r²SCAN+rVV10 run on orthorhombic Cs2MnTe2 [Ibam] finished: formation energy = -1.12 eV per atom
HSE06 run on orthorhombic K2WSe4 (potassium tetraselenotungstate) [Pnma] finished: formation energy = -0.88 eV per atom
HSE06 run on tetragonal LiGaSiTe4 [I-4] finished: formation energy = -0.47 eV per atom
PBE run on orthorhombic HfNiAs [Pnma] finished: formation energy = -0.78 eV per atom
r2SCAN run on orthorhombic LiBiO3 (lithium bismuthate) [Pnma] finished: formation energy = -1.30 eV per atom
r2SCAN run on orthorhombic KOCN (potassium cyanate) [Amm2] finished: formation energy = -1.02 eV per atom
r2SCAN run on hexagonal NbOs3 [P6_3/mmc] finished: formation energy = -0.08 eV per atom
r²SCAN+rVV10 run on Bi3SBr3 [P21/m] finished: formation energy = -0.54 eV per atom
HSE06 run on rhombohedral Mn2O3 (manganese(III) oxide) [R-3] finished: formation energy = -1.83 eV per atom; vs measured: Mn2O3 (cubic, Ia-3): formation enthalpy = -959 kJ/mol
r2SCAN run on orthorhombic ThIr [Pnma] finished: formation energy = -1.06 eV per atom
r2SCAN run on monoclinic Hg4Sb4O5Br6 [P2_1/c] finished: formation energy = -0.93 eV per atom
r2SCAN run on tetragonal Hf2In5 [P4/mbm] finished: formation energy = -0.25 eV per atom
r²SCAN+rVV10 run on orthorhombic CsTlTe3 [Imm2] finished: formation energy = -0.54 eV per atom
r²SCAN+rVV10 run on monoclinic Hg2As3Cl [C2/c] finished: formation energy = -0.28 eV per atom
r²SCAN+rVV10 run on monoclinic RbSCN (rubidium thiocyanate) [Cm] finished: formation energy = -0.52 eV per atom; vs measured: RbSCN (Pbcm): formation enthalpy = -54 kcal/mol (298 K)
r²SCAN+rVV10 run on cubic NH4NaI2 [F-43m] finished: formation energy = -0.68 eV per atom
r2SCAN run on K2Tl2SiTe4 [C2/c] finished: formation energy = -0.64 eV per atom
r2SCAN run on CeRuAsN [P4/nmm] finished: formation energy = -1.17 eV per atom
r²SCAN+rVV10 run on K3Na5Ti4O12 [P1] finished: formation energy = -2.69 eV per atom
r²SCAN+rVV10 run on orthorhombic RbMgPSe4 [I222] finished: formation energy = -0.87 eV per atom
r2SCAN run on SrPb(CO3)2 [Cm] finished: formation energy = -1.96 eV per atom
r2SCAN run on rhombohedral CdSbSe2I [R3m] finished: formation energy = -0.48 eV per atom
HSE06 run on SrIn2O4 [Fd-3m] finished: formation energy = -1.98 eV per atom
r²SCAN+rVV10 run on Y2S3 [R-3c], no spin finished: formation energy = -2.40 eV per atom; vs measured: Y2S3 (P21/m): formation enthalpy = -1180 kJ/mol (298 K)
r2SCAN run on triclinic Zn4Si4Sb3As5 [P1] finished: formation energy = -0.16 eV per atom
r2SCAN run on orthorhombic Th2O2NF [Pmmn] finished: formation energy = -3.63 eV per atom
r²SCAN+rVV10 run on cubic perovskite potassium tantalate finished: formation energy = -2.98 eV per atom; vs measured: formation enthalpy = -2.919 eV/atom (perovskite, powder, calorimetry)
r2SCAN run on rhombohedral RbBiS2 [R-3m] finished: formation energy = -0.91 eV per atom
r²SCAN+rVV10 run on CdSbS2Br [C2/m] finished: formation energy = -0.65 eV per atom
r2SCAN run on trigonal MgPd2Sn2 [P3m1] finished: formation energy = -0.54 eV per atom
r²SCAN+rVV10 run on monoclinic IrTe2 (iridium ditelluride) [C2/m] finished: formation energy = -0.34 eV per atom
vdW-DF-cx run on SnSb [P-3m1] finished: formation energy = 0.06 eV per atom